Calculated properties

We ran r2SCAN on Ir3Sn7 in Im-3m and found that its magnetic moment is 0.00 μB/atom.

When TiGaSi in Cmcm is calculated with LDA, the volume is 14.3 Å³/atom.

When La6Sn3O2 in I4/mmm is calculated with r2SCAN, the bulk modulus is 62 GPa.

When the (31-1) surface plane of RbTlO in C2/m is calculated with HSE06, as a correction to r²SCAN+rVV10, the ionisation energy by HSE06 is 3.57 eV and the electron affinity by HSE06 is 1.58 eV.

When chalcopyrite CdSiAs2 is calculated with derived from a search for surface states (r²SCAN+rVV10) (remark: may differ on a face or cut of like energy), the share of the crystal's semilocal gap that the face keeps is 73 %.

We ran PET-MAD scaled to r²SCAN, in a cluster expansion on structures that the potential relaxed and DFT didn't on chalcopyrite ZnGeP2 in I-42d (pair: Ge Zn) and found that its disordering temperature by a learned potential's cluster expansion, scaled to DFT is 1930 K, its temperature of full disorder by a learned potential's cluster expansion, scaled to DFT is 1960 K, its share of antisites at 1000 K by a learned potential's cluster expansion, scaled to DFT is 0.0 % and its ordering energy by a learned potential's cluster expansion, scaled to DFT is 99 meV per atom.

We ran r2SCAN on Cr47C48Te in P-62m (spin polarisation off) and found that its density is 6.58 g/cm³, its cohesive energy is 5.38 eV/atom and its states at Fermi level is 0.27 per eV per atom.

We ran HSE06 on In6WO12 in R-3 and found that its calculated least direct gap is 3.72 eV.

We ran r2SCAN on a dilute Cu impurity in Hf4C3N in R-3m and found that its heat of solution of Cu is 1.98 eV, its heat of solution of Cu at saturation is 2.10 eV, its change of volume by one atom of Cu is 9.9 Å³ and its excess of the heat at saturation over that from the element is 0.13 eV.

When Na2Au3Zn in R-3m is calculated with r²SCAN+rVV10, the magnetic moment is 0.00 μB/atom.

We ran r2SCAN on the (112) surface of Ti6ON2 in P42/mnm and found that its surface energy is 2.46 J/m2.

When the (001) surface plane of Bi3O2S3 in I4/mmm is calculated with band alignment in G0W0 (on r²SCAN's bands), the ionisation energy by G0W0 is 5.42 eV and the electron affinity by G0W0 at the most stable face is 4.43 eV.

We ran r²SCAN+rVV10 on InZr2Te4 in P2/m and found that its magnetic moment is 0.00 μB/atom.

We ran a hydrogen-like model (on r²SCAN's band mass) on Be at an interstitial site in c-Zr3N4 in I-43d (remark: a hydrogen-like estimate) and found that its defect's donor level, below the conduction-band bottom is 0.00 eV and its defect's deepest level, from the nearer band edge is 0.01 eV.

When Rh in Fm-3m (no spin) is calculated with r²SCAN+rVV10, the volume is 13.6 Å³/atom. Experimentally, Rh (Fm-3m) has a volume of 13.75 Å³/atom (diffraction).

When TiSnS3 in Pnma is calculated with r²SCAN+rVV10, the shear modulus is 23 GPa and the Young's modulus is 56 GPa.

When AgMn16Cr7O32 in P-1 is calculated with HSE06 (remark: the magnetic order is undecided), the largest atomic moment is 4.07 μB, the magnetisation is 0.06 T and the lead of parallel spins over the best other order is -36 meV per magnetic atom.

We ran r2SCAN on orthorhombic Rb2MoO4 in Pnma and found that its depth of the self-trapped electron's level is 2.36 eV, its electron self-trapping energy is 1.07 eV and its depth of the level of an electron self-trapped on Mo is 2.36 eV.

We ran r2SCAN on the (310) surface plane of HfTiN in Cmmm and found that its work function is 3.68 eV.

When CaRh2O4 in Pnma is calculated with r²SCAN, with faces that a learned potential relaxed and DFT didn't, the formation energy of a 5 nm particle, from slabs that a learned potential relaxed and DFT didn't is -1.478 eV per atom.

We ran r²SCAN+rVV10 on the (100) surface plane of Co2AuTe4 in Fd-3m (spin polarisation off) and found that its surface energy is 0.81 J/m2.

When Er2GaAl3 in R-3m is calculated with r2SCAN, the formation energy is -0.60 eV/atom.

When the (010) surface plane of HgAu2GeSe3S in Cm is calculated with HSE06, as a correction to r²SCAN+rVV10, the ionisation energy by HSE06 is 5.99 eV and the electron affinity by HSE06 at the most stable face is 5.08 eV.

When Zr3NiO in Cmcm is calculated with r²SCAN+rVV10, the bulk modulus is 166 GPa.